Calculated properties

formula  space group  theory  V/N [Å³/atom]  experimental value
PdCo  P21/m  EAM (force field)  13.1  -
Ni4PtPd3Fe4Co4  C2/m  r2SCAN  12.3  -
In3AlGa2N6  P1  MACE-MPA-0+D3(BJ) (machine-learned potential)  13.2  -
Ni2Mg3O6  I4/mmm  PBEsol  10.1  -
Zn3BeS2Se2  R3m  SevenNet-0 (machine-learned potential)  20.4  -
rutile tin dioxide  -  PBEsol  12.2  volume 11.91 Å³/atom (diffraction)
Ni4Ru4WMo  Amm2  optB88-vdW  13.2  -
ZnCu2Au  I4/mmm  r2SCAN  13.6  -